r2SCAN+rVV10 predicts that orthorhombic FeI₄Sc₄ in Ibam has an atomic volume of 31.7 Å3/atom.

r²SCAN predicts that tetragonal sodium orthostannate in P4̄2₁c has an atomic volume of 13.7 Å3/atom. As measured, Na4SnO4 (P-1) has a volume of 15.05 Å³/atom (293 K, diffraction).